Q: What does evGW@r2SCAN give for MgGeAs2 [I-42d]?
A: The theoretical E_gap is 1.89 eV.

Q: What does DFT-LDA give for BaCrS2 [P4/nmm] (spins up-down-up-down)?
A: The net magnetization is 0.00 μB per atom.

Task: estimate the HSE06 hybrid DFT result for Al3Ni2CoZr2Hf [Amm2, orthorhombic] (+2% equibiaxial strain in (001)).
Answer: theoretical E_gap 0.00 eV

Task: estimate the GFN1-xTB (tight binding) result for Ga6NP4As [P3m1, trigonal].
Answer: second-order elastic constant C44 31.09 GPa, Poisson's ratio (Voigt–Reuss–Hill average) 0.278, empirical-model Hv 5.377 GPa, longitudinal sound speed in the polycrystalline material 5.299 km/s, shear sound speed (polycrystalline) 2.939 km/s and θ_D from the mean sound velocity 352.2 K

Q: What does DFT (PBEsol) give for Mo4La2O15 [P21/c, monoclinic] (-0.5% equibiaxial strain in (001))?
A: The cell volume per atom is 14.4 Å3/atom.

Q: What does vdW-DF2 give for Sn2Cu3Sb [P4/mmm, tetragonal]?
A: The theoretical E_gap is 0.00 eV.

Task: estimate the DFT-LDA result for MoReSe4 [Cmmm, orthorhombic] (remark: doubtful: it includes the strain energy of another functional's geometry).
Answer: formation energy per atom -0.02 eV/atom

Task: estimate the r2SCAN+D3(BJ) result for WTaS2Te2 [P3m1, trigonal] (-2.4% equibiaxial strain in (0001)).
Answer: strain energy per atom 12.40 meV/atom and mean in-plane stress σ_∥ (positive = tensile) -3.901 GPa

Task: estimate the MACE-MPA-0 (machine-learned potential) result for InPtTi6 [Pm-3, cubic].
Answer: polycrystalline shear modulus in the Voigt-Reuss-Hill approximation 53.54 GPa, E_VRH 143.0 GPa, second-order elastic constant C11 211.4 GPa, second-order elastic constant C12 111.8 GPa, second-order elastic constant C44 56.20 GPa and Poisson's ratio (Voigt–Reuss–Hill average) 0.336

Task: estimate the HSE06 hybrid DFT result for AlTlPo2 [I4/mcm, tetragonal] (under biaxial strain of +4.5% in the (001) plane, other dimensions fixed).
Answer: theoretical E_gap 0.67 eV

Task: estimate the vdW-DF3-opt1 result for CdCN2 (cadmium cyanamide) [R-3m, rhombohedral].
Answer: theoretical minimum direct band gap 2.275 eV

Q: What does SevenNet-0 (machine-learned potential) give for Al5InPAs5 [P3m1, trigonal]?
A: The polycrystalline shear modulus in the Voigt-Reuss-Hill approximation is 30.61 GPa, the E_VRH is 79.57 GPa, the second-order elastic constant C11 is 109.9 GPa, the second-order elastic constant C12 is 49.08 GPa, the second-order elastic constant C13 is 39.62 GPa and the second-order elastic constant C33 is 119.3 GPa.

Q: What does HSE06 hybrid DFT give for cubic double perovskite NbCrSr2O6 (antiferromagnetic order between adjacent (001) planes) (remark: doubtful: it includes the strain energy of another functional's geometry)?
A: The total energy with respect to the ferromagnetically initialized calculation is -24.34 meV per Cr atom.

Q: What does HSE06 hybrid DFT give for Al2GaIn3Sb6 [C222, orthorhombic]?
A: The theoretical minimum direct band gap is 0.835 eV.

Q: What does DFT (PBEsol) give for wurtzite Si0.5Ge0.5?
A: The θ_D from the mean sound velocity is 449.4 K.

Task: estimate the r2SCAN meta-GGA result for Cu3Nb [I4/mmm, tetragonal] (fixed NbPd3 cell).
Answer: density of states N(E) averaged over approximately E_F ± 0.2 eV 0.876 states/eV per atom and average Fermi velocity 2.852 10⁵ m/s

Q: What does r2SCAN+D3(BJ) give for C4H6O2 [P21/c, monoclinic] (under an applied pressure of 1.5 GPa) (remark: doubtful: the cell isn't fully relaxed)?
A: The directionally averaged hole effective mass (harmonic mean) is 3.668 m_e.

Q: What does r2SCAN meta-GGA give for Al2Ga4PSb5 [P3m1, trigonal] (+2.25% strain applied along the [1-100] axis)?
A: The strain energy per atom is 4.053 meV/atom and the applied uniaxial stress (σ > 0 for tension) is 2.081 GPa.

Q: What does r2SCAN+D3(BJ) give for V5Se2 [I4/mmm, tetragonal] (under +4.5% shear between [100] and [001])?
A: The mean nearest-neighbour distance is 2.525 angstrom, the shortest Se–neighbor distance in the first coordination shell is 2.493 angstrom and the distance from selenium to the furthest atom in its first coordination sphere is 2.628 angstrom.

Measurements on Pd3Ti (Pm-3m) find a volume of 13.94 Å³/atom (diffraction).
Q: What does DFT (PBEsol) give for Pd3Ti [Pmmn, orthorhombic]?
A: The cell volume per atom is 14.5 Å3/atom.

Q: What does CHGNet 0.3.0+D3(BJ) (machine-learned potential) give for CaH2 (calcium hydride) [P4/nmm, tetragonal]?
A: The K_0 is 41 GPa.

Task: estimate the DFT (PBEsol) result for CrMg3O6 [R3, rhombohedral] (fixed Mg3MoO6 cell).
Answer: K_0 70 GPa

Q: What does r2SCAN meta-GGA give for Fe2BC [P-6m2, hexagonal]?
A: The density of states N(E) averaged over approximately E_F ± 0.4 eV is 0.485 states/eV per atom, the near-E_F spin polarization is 2.40 % and the highest spin magnetic moment among all atomic sites is 1.088 μB.

Q: What does r2SCAN meta-GGA give for SnGePb4 [Cm]?
A: The a-axis length is 15.69 angstrom, the lattice parameter b is 4.700 angstrom, the lattice parameter c is 6.726 angstrom, the density is 7.563 g/cm3, the mean nearest-neighbour distance is 2.786 angstrom and the β (conventional cell) is 115.4 degrees.